With r2SCAN, we obtain for Ru5Co [P2/m] (on the lattice of Fe5Co) (remark: doubtful: a control may not isolate what it is meant to, or may not be quite as described) an electronic DOS in a window of about ±0.2 eV centered on the Fermi energy of 1.184 states/eV per atom.
With LDA (VWN), we obtain for AgTmS2 [R-3m] an electronic DOS in a window of about ±0.2 eV centered on the Fermi energy of 3.645 states/eV per atom, a Fermi velocity averaged over the Fermi surface of 0.546 10⁵ m/s, a DOS spin polarization near E_F of -86.87 % and a highest spin magnetic moment among all atomic sites of 1.514 μ_B.
With LDA, we obtain for MgLa2CoC [P4/mmm] (at 8 GPa) an electronic DOS in a window of about ±0.2 eV centered on the Fermi energy of 0.684 states/eV per atom.
Calculations on CoAg4Cu3 [P3m1] (+1.5% biaxial strain in the (10-10) plane) with LDA yield an electronic DOS in a window of about ±0.2 eV centered on the Fermi energy of 0.556 states/eV per atom, a DOS spin polarization near E_F of -46.37 % and a highest spin magnetic moment among all atomic sites of 1.737 μ_B.
Calculations on Pd3SeS3Te2 [P3m1] (on the lattice of Pt3SeS3Te2) with HSE06+D3(BJ) yield an electronic DOS in a window of about ±0.2 eV centered on the Fermi energy of 0.278 states/eV per atom.
Calculations on Mg3Y4Sn [R-3m] (-2.4% uniaxial strain along [11-20]) with r2SCAN yield an electronic DOS in a window of about ±0.2 eV centered on the Fermi energy of 0.687 states/eV per atom, a total energy per atom referenced to zero strain of 3.236 meV/atom and a uniaxial stress (tension positive) of -1.694 GPa.
Calculations on TiMnFePt [Pmmm] (-1.2% uniaxial strain along [001]) with AM05 yield an electronic DOS in a window of about ±0.2 eV centered on the Fermi energy of 0.866 states/eV per atom, a Fermi velocity averaged over the Fermi surface of 2.572 10⁵ m/s, a DOS spin polarization near E_F of -27.84 % and a highest spin magnetic moment among all atomic sites of 2.860 μ_B.
With BEEF-vdW, we obtain for Nb3Ta7 [C2/m] an electronic DOS in a window of about ±0.2 eV centered on the Fermi energy of 1.441 states/eV per atom.
Calculations on ZrTi2MoZn2 [Cmmm] (+3% uniaxial strain along [001], other dimensions held) with r2SCAN yield an electronic DOS in a window of about ±0.2 eV centered on the Fermi energy of 0.892 states/eV per atom, a total energy per atom referenced to zero strain of 8.372 meV/atom and a uniaxial stress (tension positive) of 5.100 GPa.
With LDA, we obtain for ZrTiPd2Si4 [Pm] (+0.75% biaxial strain in the (001) plane) an electronic DOS in a window of about ±0.2 eV centered on the Fermi energy of 0.421 states/eV per atom.
With HSE06, we obtain for CaInSn [P63/mmc] (remark: doubtful) an electronic DOS in a window of about ±0.2 eV centered on the Fermi energy of 0.273 states/eV per atom.
Calculations on Al5N3PAs [R3m] (at 5 GPa) with PBEsol (remark: doubtful: the cell's symmetry or starting geometry may have kept it from a lower structure) yield an electronic DOS in a window of about ±0.2 eV centered on the Fermi energy of 0.165 states/eV per atom.
Calculations on beta-tungsten (-1.5% uniaxial strain along [110], other dimensions held) with r2SCAN (remark: doubtful) yield an electronic DOS in a window of about ±0.2 eV centered on the Fermi energy of 0.325 states/eV per atom.
Calculations on CuSnBi [I4mm] with HSE06 yield an electronic DOS in a window of about ±0.2 eV centered on the Fermi energy of 0.337 states/eV per atom.
Calculations on Li4Cu5 [I4/mmm] with SG4 yield an electronic DOS in a window of about ±0.2 eV centered on the Fermi energy of 0.293 states/eV per atom.
With WC, we obtain for fct iron platinum an electronic DOS in a window of about ±0.2 eV centered on the Fermi energy of 0.637 states/eV per atom, a Fermi velocity averaged over the Fermi surface of 5.056 10⁵ m/s, a DOS spin polarization near E_F of -36.50 %, a highest spin magnetic moment among all atomic sites of 2.821 μ_B, a magnetocrystalline anisotropy energy E_MCA (positive favors an easy axis) of 1.420 meV/atom and a magnetocrystalline anisotropy constant K (K > 0 for an easy axis) of 16.76 MJ/m³. In experiments on it, the ordered moment is 2.8 μB (for Fe, by neutron diffraction, on a bulk sample). In experiments on FePt (L1_0, P4/mmm), the magnetic anisotropy constant is 6.6 MJ/m³ (uniaxial Ku).
Calculations on BaRhIrSn2 [I-4m2] (-1.2% biaxial strain in the (100) plane) with r2SCAN yield an electronic DOS in a window of about ±0.2 eV centered on the Fermi energy of 0.376 states/eV per atom, a total energy per atom referenced to zero strain of 2.624 meV/atom and a mean in-plane stress σ_∥ (positive = tensile) of -1.470 GPa.
With r2SCAN, we obtain for ScV2 [P6/mmm] (+3% biaxial strain in the (0001) plane, other dimensions held) an electronic DOS in a window of about ±0.2 eV centered on the Fermi energy of 0.824 states/eV per atom, a Fermi velocity averaged over the Fermi surface of 3.108 10⁵ m/s, a total energy per atom referenced to zero strain of 26.73 meV/atom and a mean in-plane stress σ_∥ (positive = tensile) of 8.162 GPa.
With r2SCAN, we obtain for Co6AlGa [P4/mmm] (+0.75% biaxial strain in the (110) plane) an electronic DOS in a window of about ±0.2 eV centered on the Fermi energy of 0.607 states/eV per atom, a DOS spin polarization near E_F of -46.87 % and a highest spin magnetic moment among all atomic sites of 1.767 μ_B.
Calculations on Ce2MoO6 [I-42m] with PBEsol+SOC yield an electronic DOS in a window of about ±0.2 eV centered on the Fermi energy of 1.589 states/eV per atom, a highest spin magnetic moment among all atomic sites of 0.716 μ_B and a maximum absolute m_orb over all atomic sites of 0.821 μ_B.
Calculations on InNi3Sn3 [Cm] with AM05 yield an electronic DOS in a window of about ±0.2 eV centered on the Fermi energy of 0.477 states/eV per atom.
Calculations on Ca4Zn2Al [R-3m] with AM05 yield an electronic DOS in a window of about ±0.2 eV centered on the Fermi energy of 0.737 states/eV per atom.
With r2SCAN, we obtain for Sb2GaP3 [Immm] an electronic DOS in a window of about ±0.2 eV centered on the Fermi energy of 0.388 states/eV per atom.
Calculations on YPd2Zn [Pmma] with r2SCAN yield an electronic DOS in a window of about ±0.2 eV centered on the Fermi energy of 0.439 states/eV per atom.